Formula; Symmetry; Method; Volume [Å³/atom]; lab value
tetragonal LiCa2AuO4; P4/mmm, no. 123; r²SCAN; 12.3; -
Cs5I4Br; Imm2; r²SCAN+rVV10; 46.7; -
SnBrCl; Pnma; HSEsol; 27.3; -
orthorhombic PbHfO3; Pnma, no. 62; r²SCAN+rVV10; 14.7; PbHfO3 (Pbam): volume 14.12 Å³/atom (diffraction)
rhombohedral Cs2RbGdI6; R3, no. 146; GGA-PBE; 57.7; -
Cs3FeCl5; Cmcm; r²SCAN+rVV10; 30.4; -
orthorhombic MnCr3O6; Ibca, no. 73; r²SCAN; 10.1; -
cubic Pt3Bi2S2; I213, no. 199; r²SCAN; 21.9; volume 21.25 Å³/atom (diffraction)
orthorhombic Li2NiF4; Imma, no. 74; r²SCAN+U; 10.1; -
tetragonal Ni2PtAl3; P4/mmm, no. 123; r²SCAN; 12.6; -
monoclinic MnNbCl6; P2/m, no. 10; r²SCAN+U+rVV10; 24.4; -
hexagonal TaPtZn; P63/mmc, no. 194; GGA-PBE; 15.6; -
orthorhombic K2Cu2GeS4; I222, no. 23; HSE; 22.7; -
tetragonal ReRu2B3; I41md, no. 109; r²SCAN; 10.2; -
Li4ScMgBi3; R3m; r²SCAN+rVV10; 22.6; -
tetragonal CuCl2; I-42d, no. 122; r²SCAN; 24.8; CuCl2 (C2/m): volume 21.92 Å³/atom (diffraction)
triclinic (H3O)HSO4; P-1, no. 2; r²SCAN; 9.8; (H3O)HSO4 (P21/c): volume 9.63 Å³/atom (160 K, diffraction)
tetragonal KNiF2; P4/mmm, no. 123; r²SCAN+U; 14.8; -
CrTa2O6; Immm; GGA-PBE; 12.4; CrTa2O6 (P21/c): volume 11.64 Å³/atom (diffraction)
rhombohedral FeCr2TiO6; R3, no. 146; r²SCAN; 9.9; -
trigonal LiLaCdAs2; P3m1, no. 156; r²SCAN; 24.1; -
hexagonal YCo4Ni; P6/mmm, no. 191; GGA-PBE; 13.8; -
cubic BiRhTe; P213, no. 198; r²SCAN+rVV10; 23.3; -
orthorhombic CsPaSe3; Pnma, no. 62; r²SCAN+rVV10; 34.3; -
orthorhombic AlZrTaO6; Fdd2, no. 43; GGA-PBE; 12.7; -
rhombohedral Li11Bi2I5; R3m, no. 160; r²SCAN+rVV10; 27.2; -
rhombohedral Li4NiRh3O8; R-3m, no. 166; r²SCAN; 9.2; -
monoclinic Cs2CoO3; C2/m, no. 12; r²SCAN+U; 24.2; -
gamma-Y2Si2O7; -; r²SCAN; 12.9; Y2Si2O7 (C2/m): volume 12.91 Å³/atom (100 K, diffraction)
tetragonal Ca2PtN2; I4/mmm, no. 139; r²SCAN; 16.1; -
MAX-phase Nb2GaC; -; r²SCAN; 14.4; -
orthorhombic BaGdCuSe3; Cmcm, no. 63; r²SCAN+rVV10; 25.8; volume 25.84 Å³/atom (153 K, diffraction)